compound; space group; system; theory; remark; cell volume per atom [Å^3/atom]; experiment
SrCaO4; C2/m, No. 12; -; DFT-r2SCAN; -; 13.8; -
V3WSi2C6; P3m1, No. 156; P3m1-type order, 17% pairs of dissimilar atoms; MACE-MPA-0 (machine-learned potential); -; 11.3; -
HfCu2; I4/mmm; -; DFT-r2SCAN; -; 14.8; -
C6H10S6; C2; at 6 GPa; HSE06+D3(BJ); -; 10.2; -
C6H8N2O4S; P21/m, No. 11; -; HSE06+D3; -; 10.3; -
Sr2ZnH6; P-3m1, No. 164; -; DFT-PBEsol; -; 11.0; -
C7H5NS5; P-1, No. 2; -; r²SCAN+D3(BJ); -; 13.7; -
Hg3ZnSe4; Amm2, No. 38; -; DFT-PBEsol; -; 27.3; -
RhCo3Ni2Ga6; I4/mmm; -; DFT-PBEsol; -; 12.0; -
PbCO3; Pmmn; at 4 GPa; rev-vdW-DF2; -; 11.6; PbCO3 (Pnma) at ambient pressure: volume 13.54 Å³/atom (diffraction)
Hf2S3Te; C2/m, No. 12; under uniaxial strain of -2% in the [010] direction; r²SCAN+D3(BJ); -; 24.1; -
MgAs4O8; P-1, No. 2; -; DFT-r2SCAN; doubtful: a label or description may not fit the structure that was computed; 14.3; -
Hf3Ti2C2N3; R3m; -; MACE-MPA-0 (machine-learned potential); -; 11.1; -
Co3FeNi4; Cm, No. 8; -; PET-OMat-S (machine-learned potential); -; 10.9; -
Y2CI2; P-3m1, No. 164; -; rev-vdW-DF2; -; 26.7; -
VMoB2; Amm2; -; TM; -; 9.6; -